Calculated properties

Q: What does GGA-PBE give for potassium mercury chloride (KHgCl₃) (No. 221) (at 1 gigapascals)?
A: The density of states within about 0.2 eV of the Fermi energy is 0.077 states/eV per atom.

Task: estimate the DFT-LDA result for CuCd4As3 (P-6m2) (at 1 GPa).
Answer: computed electronic band gap 0.00 eV

Q: What does HSEsol give for a 2D slab of TiSSe (remark: doubtful)?
A: The conduction band minimum below the vacuum level is 5.55 eV.

Measurements on InTe (Fm-3m) find a volume of 29.22 Å³/atom (diffraction).
Q: What does GGA-PBEsol give for InTe (I4/mcm)?
A: The cell volume per atom is 30.3 A^3/atom.